Simulation summary

In$_{3}$Sn$_{2}$ (C2/m)
functional: PET-OMAD-S (machine-learned potential)
remark: doubtful: it relaxed to a cell whose proportions differ from the given one's by over 8%
average volume per atom: 26.0 Å^3/atom

AlGa$_{2}$N$_{3}$ (Cmc2$_{1}$)
functional: DFT-PBE
average volume per atom: 11.4 Å^3/atom

TaMoO$_{4}$ (P2$_{1}$/c)
functional: DFT-PBE
average volume per atom: 11.6 Å^3/atom

Pb$_{5}$ZnTe$_{6}$ (C2/m)
functional: DFT-r2SCAN
average volume per atom: 33.1 Å^3/atom

SiGe3O8 (P3m1)
functional: MACE-MPA-0+D3(BJ) (machine-learned potential)
average volume per atom: 20.1 Å^3/atom

InGaS$_{2}$ (P-3m1)
functional: MACE-MPA-0+D3(BJ) (machine-learned potential)
average volume per atom: 24.7 Å^3/atom

Co$_{2}$Os (C2/c)
functional: DFT-PBEsol
average volume per atom: 11.3 Å^3/atom

thiospinel nickel cobalt sulfide
functional: DFT-PBEsol
average volume per atom: 14.0 Å^3/atom

SbO (Pm-3m)
functional: r2SCAN+rVV10
average volume per atom: 16.4 Å^3/atom

Ba$_{2}$TiSnO$_{6}$ (P4/mmm)
functional: rigid-ion Morse (force field)
average volume per atom: 13.4 Å^3/atom

yttrium nickel borocarbide (I4/mmm)
functional: DFT-PBEsol
average volume per atom: 10.6 Å^3/atom

RbCd$_{3}$HgAs$_{3}$ (Pmm2)
functional: MACE-MPA-0 (machine-learned potential)
average volume per atom: 28.3 Å^3/atom

Ga$_{3}$Al$_{2}$PAs$_{4}$ (Cm)
functional: DFT-PBE
average volume per atom: 23.1 Å^3/atom

Rb$_{4}$SeS$_{4}$ (P-43m)
functional: DFT-PBE
average volume per atom: 35.3 Å^3/atom

As3P (R-3m)
functional: r2SCAN+D3(BJ)
average volume per atom: 20.5 Å^3/atom

Hf$_{3}$SnO$_{8}$ (Fmm2)
functional: DFT-r2SCAN
remark: doubtful: the cell's symmetry or starting geometry may have kept it from a lower structure
average volume per atom: 11.1 Å^3/atom

In$_{5}$GaP$_{3}$As$_{3}$ (Cm)
functional: DFT-PBEsol
average volume per atom: 25.8 Å^3/atom

Ga$_{4}$P$_{3}$N (P-43m)
functional: DFT-PBE
average volume per atom: 18.3 Å^3/atom

Mo$_{3}$MnAl$_{2}$ (P4mm)
functional: DFT-PBEsol
average volume per atom: 14.3 Å^3/atom

Hf$_{2}$GeSiO$_{8}$ (I-4)
functional: SevenNet-l3i5+D3(BJ) (machine-learned potential)
average volume per atom: 10.1 Å^3/atom

Ga4PSb3 (Amm2)
functional: DFT-PBEsol
average volume per atom: 26.3 Å^3/atom

AgRh (P4/mmm)
functional: optB86b-vdW
average volume per atom: 15.4 Å^3/atom

Pt3Au2Cu (C2/m)
functional: EAM (force field)
average volume per atom: 14.9 Å^3/atom

tetragonal chromium monoboride
functional: SevenNet-0 (machine-learned potential)
average volume per atom: 8.4 Å^3/atom
lab value: CrB (Cmcm): volume 8.55 Å³/atom (diffraction)

Mg$_{4}$AgAu$_{3}$ (Im-3m)
functional: DFT-r2SCAN
average volume per atom: 17.5 Å^3/atom

Al8Te3Se3S2 (Pm)
functional: PET-OMAD-S+D3(BJ) (machine-learned potential)
average volume per atom: 24.6 Å^3/atom

α-lead(IV) oxide
functional: PET-OMat-S+D3(BJ) (machine-learned potential)
average volume per atom: 14.1 Å^3/atom
lab value: volume 13.49 Å³/atom (diffraction)

SnGeTe$_{2}$ (Cm)
functional: DFT-PBEsol
average volume per atom: 28.3 Å^3/atom

Cd2Sn2AsP3 (C2)
functional: DFT (LDA)
average volume per atom: 25.0 Å^3/atom

ditantalum silicide (I4/mcm)
functional: DFT-PBE
average volume per atom: 16.2 Å^3/atom

WMoC (P2$_{1}$2$_{1}$2)
functional: DFT-r2SCAN
average volume per atom: 12.4 Å^3/atom

rock-salt zirconium mononitride (Fm-3m)
functional: r2SCAN+SOC
average volume per atom: 12.1 Å^3/atom
lab value: volume 11.99 Å³/atom (diffraction)